Calculated properties

When HfSSe (space group C2/m) (+3.6% shear strain between [010] and [100]) is calculated with optB86b-vdW (remark: doubtful: the gap is so narrow that the bands may be inverted), the hole mass (harmonic mean over directions) is 0.271 m_e.

We ran GGA-PBEsol on SnPbS₂ (space group P4/nmm) (using the SnPbSe₂ cell parameters) and found that its mean distance to the nearest neighbour is 2.721 Å and its mean distance from the S site to its 6 nearest neighbours is 3.011 Å.

When Na6S5O (space group P3) (-1% uniaxial strain along [1-100]) is calculated with PW91, the calculated smallest direct gap is 1.224 eV.

When ScBP₂ (space group Cm) is calculated with MACE-MPA-0 (machine-learned potential), the bulk modulus is 75 GPa.

When GaN is calculated with HSEsol, the calculated smallest direct gap is 2.883 eV. Experimentally, it has a band gap of 3.45 eV (hexagonal).

When P₅I₂ (space group R3̄m) is calculated with PBE+D3(BJ), the formation energy is 0.15 eV per atom.

We ran GGA-PBE on Nb₇Co₆ (space group R3̄m) (+1.5% (0001) biaxial strain) and found that its volume is 14.6 Å³ per atom.

When Hf3Ti2MoN6 (space group Pm) is calculated with LDA, the density of states within about 0.4 eV of the Fermi level is 0.378 states/eV per atom.

When PbGe (space group P6₃mc) (+0.75% (112̄0) biaxial strain) is calculated with r²SCAN, the density of states within about 0.2 eV of the Fermi level is 0.117 states/eV per atom, the energy relative to the unstrained cell is 0.732 meV/atom and the mean in-plane stress, positive in tension is 0.635 GPa.

We ran HSE on Sc3In2N5 (space group I4/mmm) (+1% biaxial strain in the (001) plane) and found that its calculated smallest direct gap is 1.462 eV.

We ran PET-OMat-S (machine-learned potential) on Li₂NiAs₂ (space group Cmcm) and found that its shear modulus (Hill average) is 26.97 GPa, its Young's modulus (Hill average) is 68.38 GPa, its Poisson's ratio (Hill average) is 0.268, its longitudinal speed of sound in a polycrystal is 4.380 km/s, its transverse speed of sound in a polycrystal is 2.466 km/s and its elastic Debye temperature is 319.9 K.

We ran GGA-PBE on TaVO₅ (space group Pm) (at 4.5 gigapascals) and found that its longest distance from Ta to its first shell of neighbours is 2.098 Å and its change in volume is -5.495 %.

We ran GGA-PBEsol on Ni4GeSi3 (space group Pm) (+2% uniaxial strain along [010]) and found that its lattice constant a is 5.099 Å, its lattice constant b is 3.462 Å, its lattice constant c is 5.517 Å, its density is 6.678 g/cm³, its mean distance to the nearest neighbour is 2.279 Å and its shortest distance from Ge to its first shell of neighbours is 2.324 Å.

We ran r²SCAN on tetragonal PbTiO₃ (space group P4mm) (+1.6% [110] uniaxial strain) (remark: doubtful) and found that its electron effective mass is 0.90 electron masses.

When Mn₂CoGaN (space group P4/mmm) is calculated with GGA-PBE, the lattice constant a is 3.751 Å, the lattice constant c is 3.813 Å, the density is 7.818 g/cm³, the mean distance to the nearest neighbour is 2.037 Å, the shortest distance from Ga to its first shell of neighbours is 2.652 Å and the longest distance from Ga to its first shell of neighbours is 2.674 Å.

We ran r²SCAN on skutterudite CoSb₃ (+0.5% [111] uniaxial strain) and found that its lattice constant a is 9.059 Å, its density is 7.580 g/cm³, its mean distance to the nearest neighbour is 2.525 Å, its shortest distance from Sb to its first shell of neighbours is 2.524 Å, its longest distance from Sb to its first shell of neighbours is 2.531 Å and its mean transverse strain is -0.119 %. Experiment gives unstrained CoSb3 (Im-3) a = 9.118 Å (diffraction). Experiment gives unstrained CoSb3 (skutterudite, Im-3) a density of 7.64 g/cm³ (298 K, X-ray density).

We ran MACE-MPA-0 (machine-learned potential) on In₃AlSb₃As (space group Pm) (+2.4% [010] uniaxial strain) and found that its energy relative to the unstrained cell is 2.898 meV/atom and its uniaxial stress, positive in tension is 1.179 GPa.

We ran PBE0@PBE on a sheet of GeP and found that its calculated band gap is 2.98 eV.

We ran PET-OMat-S (machine-learned potential) on Cu₃Se₂ (space group P4mm) and found that its volume is 17.0 Å³ per atom. Experimentally, Cu3Se2 (P-421m) has a volume of 17.56 Å³/atom (diffraction).

When IrTe₂ (space group Pa3̄) is calculated with GGA-PBE, the lattice constant a is 6.541 Å, the density is 10.62 g/cm³, the mean distance to the nearest neighbour is 2.697 Å, the shortest distance from Ir to its first shell of neighbours is 2.697 Å and the longest distance from Ir to its first shell of neighbours is 2.697 Å. In the lab, IrTe2 (Pa-3) shows a = 6.432 Å (powder). In the lab, IrTe2 (P-3m1) shows a density of 10.3 g/cm³ (X-ray density).

When GeTi₃O₈ (space group Pmmm) is calculated with GFN1-xTB (tight binding), the volume is 9.3 Å³ per atom.

We ran mBJ on Zn₃SeTe₂ (space group I4̄m2) and found that its electron effective mass is 0.18 electron masses.

We ran optB88-vdW on GeSi4C5 (space group P3m1) and found that its hole mass (harmonic mean over directions) is 0.564 m_e.

We ran GGA-PBE on ordered NiGe₀.₅Si₀.₅ (space group P2₁/m) (at 7.5 gigapascals) and found that its density of states within about 0.2 eV of the Fermi level is 0.268 states/eV per atom.